First-principles data

* BaNi2P2 in I4/mmm, (101) surface, 11.3 Å film: DFT (LDA) (remark: doubtful: it includes the strain energy of another functional's geometry) specific surface energy 1.03 J m⁻²
* tetragonal C1 N2 Nb3 in #139: DFT (PBEsol) unit-cell edge length a 3.113 Å, c-axis lattice parameter 13.22 Å
* hexagonal Mo1 Ru5 in #187, Co$_{\mathrm{Ru}}$ center (site 3 of 3), 20% Co-doped: LDA (VWN) average DOS within approximately ±0.4 eV of the Fermi level 1.013 states/eV per atom, degree of spin polarisation around E$_{F}$ -0.56 %, cell spin magnetic moment 1.086 Bohr magnetons, highest spin moment of any atom 1.018 Bohr magnetons
* monoclinic Ga1 N6 Sc5 in #12, Mg$_{\mathrm{Sc}}$ center (site 1 of 3), 1-in-10 replacement: DFT (r2SCAN) (remark: doubtful: it includes the strain energy of another functional's geometry) substitution energy 3.64 eV
* Pd3PtTe4 in P-3m1, (10-10) surface, 10.8 Å film: DFT (PBEsol) ⟨d$_{NN}$⟩ 2.729 Å, slab thickness d between the centres of the outermost atoms 9.390 Å, shortest nearest-neighbor distance 2.708 Å
* GaAlO3 in Cm: HSE06@PBE theoretical maximum bandgap in the neighbourhood of the Fermi energy 4.764 eV, theoretical gap between the highest occupied and lowest unoccupied levels 4.764 eV; vs experiment: GaAlO3 (alloy, R-3c): band gap 6.45 eV (film, XPS energy-loss onset)
* B20 FeSi, (001) surface plane, 6.6 Å thick film: DFT (PBE) (remark: doubtful: it includes the strain energy of another functional's geometry) specific surface energy 2.39 J m⁻²
* monoclinic Br2 Cd1 I2 Sn1 in #12: GLLB-SC conduction-band effective mass 0.74 mₑ
* SnSi2CGe2 in I-4m2, (100) surface, 3.7 Å film: DFT (PBEsol) (remark: doubtful) work function 4.15 eV
* rhombohedral Hg1 Mg1 O6 Si2 in #146: MACE-MPA-0 (machine-learned potential) atomic volume 10.2 Å³ per atom
* orthorhombic S1 Se1 Sn1 in #74, (110) surface plane, 5.3 Å thick film: HSE06@PBE theoretical E$_{g}$ (direct) 1.877 eV
* tetragonal Si1 Ta2 in #140, V$_{\mathrm{Si}}^{×}$ center, 24-atom host supercell: DFT (PBE) average DOS within approximately ±0.4 eV of the Fermi level 0.696 states/eV per atom
* monoclinic O1 Ta6 in #12, V$_{\mathrm{O}}^{×}$ center, 28-atom host supercell: DFT (PBEsol) avg. 1NN radial relaxation around the defect (+ outward, − inward) -0.069 Å, greatest distance moved by any host atom 0.292 Å
* zinc-blende InP, (110) surface plane, 10.5 Å thick film: DFT (PBE) E$_{vac}$ − E$_{CBM}$ 4.13 eV; vs experiment: electron affinity 4.38 eV (single crystal, (110) face, photoelectric threshold minus gap)
* monoclinic Mo2 Re1 S8 W1 in #6, ultrathin sheet, 2L: PBE+D3(BJ) ⟨d$_{NN}$⟩ 2.391 Å, height difference Δz between the highest and lowest atoms 9.226 Å, average layer-to-layer distance 6.012 Å
* orthorhombic Mo2 Ti1 in #69, (010) surface plane, 9.1 Å thick film: DFT (PBE) average DOS within approximately ±0.2 eV of the Fermi level 1.098 states/eV per atom
* Te, (0001)-oriented film, ≈14 Å thick, Te → S substitution at the outermost Te sites: DFT (PBEsol) average DOS within approximately ±0.2 eV of the Fermi level 0.295 states/eV per atom
* Zr3O in R-3c, neutral O vacancy, 32-atom cell, O-rich: MACE-MPA-0 (machine-learned potential) formation energy E$_{f}$ 5.91 eV
* hexagonal Ag3 In3 Mg2 in #187, V$_{\mathrm{Mg}}^{×}$ center (site 1 of 2), 24 atoms per supercell, pure elements as reference: DFT (PBEsol) (remark: doubtful: it includes the strain energy of another functional's geometry) formation energy E$_{f}$ 0.49 eV
* Na2BrCl in P4/mmm, (110) surface, 11.5 Å film: PBE+D3 ionization potential (IP) 6.72 eV
* hexagonal Bi1 Cu1 in #194, (11$\bar{2}$0) surface plane, 8.7 Å thick film: PBE+D3 work function 4.18 eV
* Mn2SiGe in P21, (100) surface, 13.8 Å film: DFT (LDA) (remark: doubtful: it includes the strain energy of another functional's geometry) specific surface energy 2.18 J m⁻²
* ZrO2 in P42/nmc, (100) surface, 7.2 Å film: GLLB-SC theoretical bandgap energy 6.45 eV; vs experiment: bulk ZrO2 (tetragonal, P42/nmc): band gap 5.8 eV
* orthorhombic Bi1 Li1 Se1 Te1 in #31, (100) surface plane, 4.4 Å thick film: DFT (r2SCAN) E$_{vac}$ − E$_{CBM}$ 3.57 eV
* Co1 Cr1, (110)-oriented film, ~9 Å slab cut parallel to the {100} planes of the cubic parent structure: DFT (PBEsol) work function 4.70 eV
* orthorhombic Au1 Li1 S1 in #70, Cd$_{\mathrm{Li}}$ center, 1-in-8 replacement: PBE+D3 (remark: doubtful: the moment doesn't fit the electron count, so bands are partly filled on this k-mesh) theoretical maximum bandgap in the neighbourhood of the Fermi energy 1.076 eV, theoretical gap between the highest occupied and lowest unoccupied levels 0.000 eV
* tetragonal Al1 F8 Sc1 Tl2 in #139: DFT (r2SCAN) directionally averaged hole effective mass (harmonic mean) 1.503 mₑ
* TaMoS2Se2 in R3m, neutral Se vacancy (next to 3 Ta), 24-atom cell, from the pure elements: optB88-vdW (remark: doubtful: it includes the strain energy of another functional's geometry) formation energy E$_{f}$ 2.25 eV
* monoclinic Mo1 O2 S6 W3 in #8: PBE+D3(BJ) theoretical density 7.391 g/cm^3, ⟨d$_{NN}$⟩ 2.234 Å, unit-cell edge length a 24.62 Å, b-axis lattice constant 3.069 Å, c-axis lattice parameter 5.289 Å, interaxial angle β in the conventional cell 101.4 deg
* SnGe in F-43m, (110) surface, 8.7 Å film, hydrogen-capped: vdW-DF-cx E$_{vac}$ − E$_{CBM}$ 3.88 eV
* rhombohedral Ag1 Co1 in #166, (10$\bar{1}$0) surface plane, 3.9 Å thick film: DFT (LDA) magnetic moment 0.93 μ_B/atom
* SnGeO4 in Cmmm, (010) surface, 13.1 Å film: HSE06@PBE ionization potential (IP) 8.80 eV